Computed values

r2SCAN meta-GGA run on RuCuAl4 (P4/mmm), (101) surface, 6.7 Å film (remark: doubtful: it includes the strain energy of another functional's geometry) finished: specific surface energy = 1.3 J/m^2
PBE+D3(BJ)+SOC run on zinc-blende magnesium selenide (110) surface (F-43m), 12.6 Å thick finished: computed lowest direct bandgap = 2.682 eV [lab value: bulk MgSe (zincblende, F-43m): band gap = 4.0 eV]
DFT-LDA run on Mg2Sc (P63/mmc) finished: D(E) averaged from about 0.4 eV below to about 0.4 eV above E_F = 1.091 states/eV per atom
HSE06@PBE run on WMoSeTe3 (P21/m), isolated sheet, 2-layer stack finished: computed E_gap = 1.4 eV
r2SCAN meta-GGA run on CsCl-type YAu finished: D(E) averaged from about 0.4 eV below to about 0.4 eV above E_F = 0.582 states/eV per atom
GGA-PBE run on GeSn2N4 (Pm) finished: lattice constant a = 8.575 Å, unit-cell parameter b = 3.340 Å, c = 8.610 Å, lattice parameter β (conventional cell) = 119.1 °
HSE06@PBE run on ordered Mg0.5Cd0.5Te (P3m1), neutral Mg_i center, 36-atom supercell finished: computed widest band gap in the vicinity of the Fermi level = 0.990 eV, computed E_LUMO − E_HOMO = 0.951 eV
GGA-PBEsol run on ordered Ge0.5Si0.5O2 (010) surface (Cc), 4.4 Å thick finished: ionization potential = 8.3 eV
GGA-PBEsol run on silver indium telluride (R3m) finished: average volume per atom = 26 A^3/atom [lab value: AgInTe2 (I-42d): volume = 33.02 Å³/atom (diffraction)]
GGA-PBE run on ordered Ta0.5Nb0.5C (010) surface (C2/m), 4.7 Å thick finished: D(E) averaged from about 0.2 eV below to about 0.2 eV above E_F = 0.608 states/eV per atom
HSE06@PBE run on AlN, (110) film, about 11 Å thick, with B for the outermost Al finished: ionization potential = 7.4 eV
GGA-PBE run on Si4H, isolated sheet finished: computed E_gap = 1.0 eV
PET-OMat-S (machine-learned potential) run on TaMoCo4 (F-43m), neutral Co_Mo center, vs. pure elements, 24 atoms/cell finished: formation energy E_f = 0.4 eV
PET-OMAD-S (machine-learned potential) run on WTiO4 (I-4m2) finished: average volume per atom = 11 A^3/atom
r2SCAN meta-GGA run on Mg4Zn2CdO7 (C2/m) finished: hole effective mass (harmonic mean over directions) = 1.244 m_e, mixing enthalpy with respect to C2/m Mg4Zn3O7 and C2/m Mg4Cd3O7 = 20.41 meV atom⁻¹
HSE06 hybrid DFT run on marcasite-type RuAs2 (Pnnm), (010) surface, 15.4 Å film (remark: doubtful: the step to a band edge, which was taken from another method's bands, may not hold here) finished: ionization potential = 5.4 eV